DFT results

In experiments on unstrained ScNbO4 (monoclinic wolframite-type, P2/c), the band gap is 4.8 eV (powder, UV-vis diffuse reflectance). Within DSH, ScNbO4 (space group C2/m) (+1.6% biaxial strain in the (001) plane) is found to have a calculated direct band gap of 6.697 eV. In the lab, unstrained Cu2SiS3 (Cc) shows a band gap of 2.56 eV (powder). Within GLLB-SC, monoclinic Cu2SiS3 (space group Cc) (+1.8% shear strain between [010] and [100]) is found to have a calculated direct band gap of 2.837 eV. ordered Cd<sub>0.5</sub>Hg<sub>0.5</sub>S (space group P3m1, No. 156) (+2.4% equibiaxial strain in (0001)) was studied in HSE06@PBE, where its calculated direct band gap equals 1.109 eV. Ag<sub>4</sub>HfTe<sub>3</sub>S (space group Cm, No. 8) was studied in PBEsol, where its calculated direct band gap equals 1.335 eV. CsYIn<sub>2</sub>Br<sub>6</sub> (space group R3, No. 146) was studied in evGW0@r2SCAN, where its calculated direct band gap equals 5.526 eV. Within PBEsol, Cs2RbInF4 (space group P2/m) is found to have a calculated direct band gap of 3.332 eV. Within r2SCAN, In<sub>2</sub>Al<sub>3</sub>As<sub>3</sub>P<sub>2</sub> (space group R3m, No. 160) (-0.5% equibiaxial strain in (0001)) is found to have a calculated direct band gap of 1.880 eV. ordered Mg<sub>0.75</sub>Hg<sub>0.25</sub>S (space group P-43m, No. 215) (pressurized to 2 GPa) was studied in evGW@r2SCAN, where its calculated direct band gap equals 3.966 eV. Within HSE06+D3(BJ), SiTe<sub>2</sub> (silicon ditelluride) (space group Ibam, No. 72) (+1.5% biaxial (001) strain at constant perpendicular cell length) is found to have a calculated direct band gap of 0.722 eV, an energy difference ΔE with respect to the unstrained lattice of 1.488 meV per atom and a ⟨σ<sub>∥</sub>⟩ (tension positive) of 0.479 GPa. RbGe (rubidium monogermanide) (space group P-62m, No. 189) was studied in DSH, where its calculated direct band gap equals 2.366 eV. NaLaOsH6 (space group F-43m) was studied in LDA, where its calculated direct band gap equals 2.554 eV. Within PBEsol0, Cs<sub>2</sub>RbIrO<sub>6</sub> (space group Fm-3m, No. 225) is found to have a calculated direct band gap of 2.234 eV. Within HSE06, TeSe<sub>3</sub>O<sub>12</sub> (space group P2, No. 3) is found to have a calculated direct band gap of 2.816 eV. Sc<sub>2</sub>SiGeS<sub>6</sub> (space group R3, No. 146) was studied in rVV10, where its calculated direct band gap equals 1.344 eV. CaLa2ZrO6 (space group R3) (on the lattice of SrLa2ZrO6) was studied in HSE06, where its calculated direct band gap equals 6.049 eV. Within DD-RSH-CAM, LaGeN<sub>2</sub>F (space group Cmcm, No. 63) (-1.6% [100] uniaxial strain) is found to have a calculated direct band gap of 3.365 eV. Sr<sub>2</sub>HfSe<sub>4</sub> (space group I4/mmm, No. 139) (using the Ba<sub>2</sub>HfSe<sub>4</sub> cell parameters) was studied in HSE12, where its calculated direct band gap equals 1.668 eV. CaTe (calcium monotelluride) (space group P6<sub>3</sub>/mmc, No. 194) (at 1.5 GPa, starting from the NiAs-type structure) was studied in GW (G0W0@HSE06), where its calculated direct band gap equals 3.795 eV. Experimentally, TeO2 (alpha-TeO2 (paratellurite), P41212) has a smallest direct gap of 3.79 eV (powder, diffuse reflectance spectroscopy). TeO<sub>2</sub> (tellurium(IV) oxide) (space group C2, No. 5) was studied in DD-PBE0, where its calculated direct band gap equals 4.341 eV. GaAlS<sub>3</sub> (space group R32, No. 155) was studied in r2SCAN, where its calculated direct band gap equals 2.033 eV. Sr<sub>5</sub>ZnO<sub>6</sub> (space group C2/m, No. 12) was studied in r2SCAN+D3(BJ)-ATM, where its calculated direct band gap equals 3.347 eV. ordered AlAs<sub>0.5</sub>Sb<sub>0.5</sub> (space group I-42d, No. 122) (+2.4% biaxial (001) strain at constant perpendicular cell length) was studied in HSE06, where its calculated direct band gap equals 1.781 eV. Within LDA, CsRbCaH4 (space group I4mm) is found to have a calculated direct band gap of 2.765 eV. Ba<sub>6</sub>S<sub>5</sub>Te (space group C2/m, No. 12) (strained +4.5% in shear between [001] and [010]) was studied in GLLB-SC, where its calculated direct band gap equals 4.058 eV. ordered Bi<sub>2</sub>Se<sub>0.5</sub>Te<sub>2.5</sub> (space group C2/m, No. 12) was studied in HSE06, where its calculated direct band gap equals 0.395 eV. Within HSE06, In<sub>2</sub>AlP<sub>2</sub>As (space group I-4m2, No. 119) is found to have a calculated direct band gap of 1.695 eV. Within r2SCAN0, BaSeI (space group Immm) (on the lattice of BaTeI) is found to have a calculated direct band gap of 3.977 eV. ScMoN<sub>3</sub> (space group Ama2, No. 40) (using the YMoN<sub>3</sub> cell parameters) was studied in HSE06, where its calculated direct band gap equals 1.529 eV. AlB5P5As (space group Pm) was studied in HISS, where its calculated direct band gap equals 0.938 eV. BeCd<sub>3</sub>TeS<sub>3</sub> (space group R3m, No. 160) was studied in evGW0@r2SCAN, where its calculated direct band gap equals 2.279 eV. Within HSE06, Al1 F2 O6 Sc1 Se2 (space group Pm) is found to have a calculated direct band gap of 5.272 eV. In<sub>2</sub>GaSbAs<sub>2</sub> (space group Imm2, No. 44) was studied in r2SCAN+D3(BJ)+SOC (remark: doubtful: the gap is so narrow that the bands may be crossed or inverted), where its calculated direct band gap equals 0.037 eV.